Q: What does r²SCAN+rVV10 give for Au2 I5 Li3 (space group C222)?
A: The atomic volume is 32.6 Å³/atom.

When HfPd3 (P63/mmc) is measured, the volume is 15.57 Å³/atom (diffraction).
Task: estimate the DFT (r2SCAN) result for HfPd3 (space group Pm-3m).
Answer: atomic volume 15.8 Å³/atom

Q: What does DFT (r2SCAN) give for Sb5 Te4 (space group P-3m1)?
A: The atomic volume is 32.8 Å³/atom.

In experiments on ThAs (Fm-3m), the volume is 26.62 Å³/atom (diffraction).
Q: What does r²SCAN+rVV10 give for NaCl-type ThAs?
A: The atomic volume is 26.9 Å³/atom.